First-principles data

hexagonal Pt5Al intermetallic [No. 189] by r2SCAN+D3(BJ) → volume per atom 14.8 Å^3/atom
tetragonal Tl2SeI4 [No. 139] by DD-RSH-CAM → computed smallest valence-to-conduction band gap at the same k-point 2.627 eV
trigonal KPtO6I [No. 149], +0.75% (11-20) biaxial strain by r²SCAN → volume per atom 15.7 Å^3/atom
Al6As5Sb [C222] by GFN1-xTB (tight binding) → lowest ω_opt(Γ) (< 0 if imaginary) 28.38 1/cm
orthorhombic W2RuNi intermetallic [No. 25] by revTPSS → average electron speed at the Fermi level 3.517 10⁵ m/s
trigonal yttrium(III) sulfide [No. 164] by DSH → computed energy gap 3.02 eV [lab value: Y2S3 (monoclinic, P21/m): band gap 2.58 eV]
ScInN2 [R3m], +1.5% uniaxial strain along [0001], other dimensions held by PBEsol → lowest ω_opt(Γ) (< 0 if imaginary) 106.0 1/cm
monoclinic tantalum manganese chromium sulfide TaMnCrS6 [No. 8] by rVV10 → D(E) averaged from about 0.4 eV below to about 0.4 eV above EF 0.295 states/eV per atom, spin polarization P close to the Fermi level 27.42 %, Γ-point frequency of the computational cell's topmost phonon branch 376.4 1/cm, highest spin magnetic moment among all atomic sites 2.901 Bohr magnetons
orthorhombic Al4TiGeO10 [No. 38] by r²SCAN → conduction-band effective mass 4.24 m_e
hexagonal Sc3Ir2Sn3 intermetallic [No. 189] by AM05 → enthalpy of formation -0.77 eV/atom
monoclinic ordered In0.5Ga2.5Te2 [No. 8] by MACE-MPA-0 (machine-learned potential) → shear sound speed (polycrystalline) 1.700 km/s, θD from the mean sound velocity 187.5 K
rhombohedral zirconium ditelluride [No. 166], under 1.5 GPa by r2SCAN+D3(BJ) → lattice constant a 3.935 Å, c lattice constant 20.36 Å, theoretical density 6.322 g/cm³, mean distance to the closest neighbouring atom 2.888 Å, shortest center-to-vertex distance in the Zr coordination polyhedron 2.888 Å, longest Zr–X distance (X = first-shell neighbor) 2.888 Å [lab value: ZrTe2 (P-3m1) at ambient pressure: density 6.38 g/cm³]
trigonal SrCaNBr [No. 164], in the unit cell of SrCaNI by PBEsol → low-frequency dielectric constant 19.9
tetragonal VTa2W3 intermetallic [No. 123], in the unit cell of TiTa2W3 by PBEsol → basal-plane resistivity due to electron-phonon scattering at 300 K 7.753 μΩ cm, e-ph resistivity at 300 K (I ∥ c) 9.869 μΩ cm, electron-phonon coupling parameter 0.477, mean free path le of conduction electrons at 300 K 9.224 nm
cubic Ba2SrSc intermetallic [No. 216] by PBEsol → incompressibility 15 GPa
orthorhombic Nb2PtAl3 intermetallic [No. 65] by r²SCAN (remark: without LO-TO splitting) → highest optical phonon frequency at Γ 344 1/cm
cubic potassium titanium ruthenium oxide K2TiRuO6 [No. 225] by HSE06 → incompressibility 189 GPa
rhombohedral ordered In0.2Al0.8N [No. 166], under 4 GPa by LDA → computed energy gap 3.04 eV [lab value: In0.2Al0.8N (alloy, P63mc): band gap 4.24 eV (film, along c, 300 K, spectroscopic ellipsometry)]
monoclinic tin lead sulfide SnPbS4 [No. 14] by r2SCAN+rVV10 (remark: doubtful: the cell and its end members may not have kept one structure) → PbS2–SnS2 mixing energy (Pa-3 endmembers as reference) -1.612 meV per atom
rhombohedral Cd2Zn3Se3Te2 [No. 160] by PET-OMat-S (machine-learned potential) → volume per atom 28.5 Å^3/atom
tetragonal cesium rubidium palladium hydride CsRb3Pd2H8 [No. 81] by MACE-MPA-0 (machine-learned potential) → enthalpy of formation -0.35 eV/atom
Ag2CaPbBr6 [R3] by DD-r2SCANH → computed energy gap 4.76 eV
scheelite-type gadolinium vanadate by PBEsol → highest spin magnetic moment among all atomic sites 6.886 Bohr magnetons
rhombohedral tantalum gallium carbide Ta2GaC [No. 160] by HSE06 → D(E) averaged from about 0.2 eV below to about 0.2 eV above EF 0.291 states/eV per atom, average electron speed at the Fermi level 6.536 10⁵ m/s